Computed values

Hf2SnN MAX phase (space group P63/mmc) was studied in r²SCAN, where its shear modulus μ equals 84 GPa and its modulus of elasticity equals 216 GPa. La4Ga6O15 (space group Ima2) was studied in r²SCAN, where its V/N equals 13.6 Å³ per atom. When it is measured, the volume is 13.54 Å³/atom (293 K, diffraction). Within r2SCAN+rVV10, K3NaSe2 (space group P21/m) is found to have a V/N of 30.2 Å³ per atom. NASICON sodium zirconium phosphate was studied in r²SCAN, where its shear modulus μ equals 50 GPa and its modulus of elasticity equals 127 GPa. Within HSE, CdMgSe2 (space group Pna2_1, no. 33) is found to have a V/N of 27.6 Å³ per atom. Ta3Ga2N (space group P4132) was studied in GGA-PBEsol, where its magnetization M equals 0.00 Bohr magnetons per atom. CaTe4Y2 (space group P2/m, no. 10) was studied in r2SCAN+rVV10, where its shear modulus μ equals 25 GPa and its modulus of elasticity equals 60 GPa. Within r²SCAN, a (010)-oriented magnesium sesquicarbide surface (space group C2/m, no. 12) is found to have an ionization potential (semilocal DFT) of 4.20 eV and a depth of the conduction band minimum below the vacuum level in semilocal DFT of 2.33 eV.